Simulation summary

Crystal	Symmetry	System	experiment	Theory	Remark	Result
trigonal lutetium scandium oxide (LuScO3)	P3m1, No. 156	-	-	r2SCAN	-	mean atomic volume 11.9 A^3/atom
tetragonal silicon(IV) oxide (SiO2)	I4_1/amd, No. 141	-	SiO2 (P42/mnm): optical gap = 8.75 eV (single crystal, 290 K, optical absorption threshold)	HSE06	-	theoretical minimum vertical band gap 8.960 eV
trigonal GaAlN2	P3m1, No. 156	-0.75% biaxial strain in the (0001) plane	-	HSE06@PBE	-	theoretical minimum vertical band gap 4.028 eV
CdI2-type hafnium(IV) selenide	-	-1.5% uniaxial strain along [11-20]	unstrained HfSe2 (P-3m1): band gap = 1.1 eV	PBE+D3(BJ)	doubtful: the gap is so narrow that the bands may be crossed or inverted	theoretical band-gap energy 0.10 eV